TaVO$_5$ (space group Pnma, orthorhombic), Re$_{Ta}$, substitution level 1/4 by r2SCAN => calculated maximum bandgap in the neighbourhood of the Fermi energy 1.342 eV, calculated energy gap between occupied and unoccupied states 0.000 eV
MgLaCuZn (space group F-43m), (110) surface, 12.2 Å film by MS-PBEl (remark: doubtful: it includes the strain energy of another functional's geometry) => surface energy per unit area 0.93 J/m2
Zr$_6$CI$_{12}$ (space group R$\bar{3}$, rhombohedral), H$_{i}^{0}$, 38-atom supercell, elemental reference states by MACE-MPA-0 (machine-learned potential) => E$_{form}$ -0.05 eV
La$_2$PtPd(11$\bar{2}$0) surface (space group R$\bar{3}$m, rhombohedral), 8.4-Å-thick slab by r2SCAN => DOS within ~0.2 eV of E$_F$ 0.715 states/eV per atom
YRuSb$_2$(101) surface (space group P4/nmm, tetragonal), 11.8-Å-thick slab by r²SCAN+SOC => calculated bandgap energy 0.00 eV
Ag$_3$ZnIn$_8$ (space group Pm$\bar{3}$m, cubic) by PET-OMat-S (machine-learned potential) => Voigt–Reuss–Hill shear modulus 12.14 GPa, VRH Young's modulus 32.98 GPa, second-order elastic constant C$_{11}$ 52.26 GPa, second-order elastic constant C$_{12}$ 31.94 GPa, second-order elastic constant C$_{44}$ 13.68 GPa, Voigt-Reuss-Hill Poisson ratio ν$_{VRH}$ 0.358
Y$_2$ZnIn (space group Fm$\bar{3}$m, cubic) by PBEsol => DOS within ~0.4 eV of E$_F$ 0.696 states/eV per atom
sulphotsumoite (Bi$_3$Te$_2$S), Ti$_{Bi}$ (next to 3 Bi), substitution level 1/18 by r²SCAN+D3(BJ)-ATM (remark: doubtful: it includes the strain energy of another functional's geometry) => substitutional energy 1.19 eV
SbSe$_2$ (space group P$\bar{3}$m1, trigonal), two-dimensional structure, 1 ML by HSE06+D3(BJ) => DOS within ~0.2 eV of E$_F$ 0.592 states/eV per atom
MgPd2Cu, (110) film, about 11 Å thick, with Mn for the outermost Cu by r2SCAN (remark: doubtful) => near-E$_F$ spin polarization -9.61 %
Zr2NbAu (space group P4/mmm), (110) surface, 7.3 Å film by PBEsol => DOS within ~0.2 eV of E$_F$ 1.238 states/eV per atom
CaSc4Ni5 (space group P4/mmm) by SevenNet-0 (machine-learned potential) => V/N 16.8 A^3/atom
BaTi$_4$O$_6$ (space group P4/mmm, tetragonal), Hf$_{Ti}$ (4-fold site), substitution level 1/12 by r2SCAN => unit-cell edge length a 4.032 Å, cell parameter along the c axis 8.272 Å, average distance from the dopant site to its 4 nearest neighbors 2.102 Å, relative change in volume per atom 1.638 %
Ag2ZnSnS4 (space group I-42m), Be substituting for Ag, 1 in 8 by HSE06 => calculated maximum bandgap in the neighbourhood of the Fermi energy 1.161 eV, calculated energy gap between occupied and unoccupied states 0.000 eV
MnN (space group I4/m), (110) surface, 15.8 Å film by PBEsol => DOS within ~0.2 eV of E$_F$ 0.727 states/eV per atom
Ta$_3$WC$_3$(11$\bar{2}$0) surface (space group R3m, rhombohedral), 6.1-Å-thick slab by r2SCAN => vacuum work function 4.08 eV
CoPd$_4$Ni$_3$ (space group P3m1, trigonal) by PET-OMat-S (machine-learned potential) => second-order elastic constant C$_{44}$ 42.46 GPa, Voigt-Reuss-Hill Poisson ratio ν$_{VRH}$ 0.356, polycrystalline P-wave velocity 4.936 km s⁻¹, transverse elastic wave velocity in the polycrystal 2.332 km s⁻¹, θ$_D$^el 330.1 K
Ga$_3$Al$_2$NP$_4$(010) surface (space group Cm, monoclinic), 7.5-Å-thick slab by HISS => calculated bandgap energy 2.60 eV
Si$_2$N$_2$O (space group Cmc2$_1$, orthorhombic) by TM => onset of the high-absorption region (α ≥ 10/μm) 6.669 eV, 589 nm reflectivity 9.125 %, optical constant n at 589 nm 1.866, extinction coefficient κ (λ = 589 nm) 0.000, optical constant n at 193 nm 2.403, extinction coefficient κ (λ = 193 nm) 0.058; vs experiment: refractive index 1.74 (at 589 nm, least principal value)
BaAg$_2$GeS$_4$(100) surface (space group I222, orthorhombic), 10.0-Å-thick slab by HISS (remark: doubtful: a label or description may not fit the structure that was computed) => calculated bandgap energy 2.59 eV; vs experiment: bulk BaAg2GeS4 (tetragonal, I-42m): band gap 2.12 eV
ScBiO3 (space group Pnma), (100) surface, 5.8 Å film by SOGGA => calculated smallest valence-to-conduction band gap at the same k-point 2.729 eV
ScZr$_2$Bi(001) surface (space group Cmcm, orthorhombic), 8.5-Å-thick slab by HSE06 => vacuum work function 3.66 eV
AgCuAl$_2$Se$_4$(100) surface (space group I$\bar{4}$2m, tetragonal), 14.0-Å-thick slab by MS0 => calculated smallest valence-to-conduction band gap at the same k-point 0.915 eV
Rh$_3$Zn$_2$Al (space group Cmmm, orthorhombic) by PBEsol => DOS within ~0.4 eV of E$_F$ 0.433 states/eV per atom
PdAuIn$_2$(10$\bar{1}$0) surface (space group P$\bar{3}$m1, trigonal), 14.5-Å-thick slab by HSE06 => vacuum work function 3.88 eV
Y2CuZnAs2O2 (space group P-4m2), neutral As vacancy, 32-atom cell, from the pure elements by r²SCAN+SOC (remark: doubtful: it includes the strain energy of another functional's geometry) => E$_{form}$ 1.59 eV
rhombohedral BaTiO3 (space group R3m), Y substituting for Ba, 1 in 7 by HSE06 => calculated maximum bandgap in the neighbourhood of the Fermi energy 3.484 eV, calculated energy gap between occupied and unoccupied states 0.000 eV; vs experiment: undoped BaTiO3 (P4mm): band gap 3.3 eV
Cu2GeSe3 (space group P31m), Bi substituting for Ge, 1 in 6 by HSE06 => substitutional energy 0.01 eV
LiNbOsSn (space group F-43m), (110) surface, 11.1 Å film by HSE06 => calculated bandgap energy 0.00 eV
Y6ZrO12 (space group R-3), neutral O vacancy (next to 3 Y and 1 Zr), 38-atom cell, from the pure elements by PBEsol => E$_{form}$ -0.14 eV
Ca$_2$CoPt$_3$Si$_4$ (space group P$\bar{4}$m2, tetragonal) by SOGGA => DOS within ~0.4 eV of E$_F$ 0.478 states/eV per atom, near-E$_F$ spin polarization 2.72 %, largest atomic spin magnetic moment 0.585 μB
Y$_4$C$_2$Te (space group P2$_1$/m, monoclinic), V$_{Te}^{0}$, supercell size: 28 atoms by r²SCAN+D3(BJ) => DOS within ~0.4 eV of E$_F$ 0.535 states/eV per atom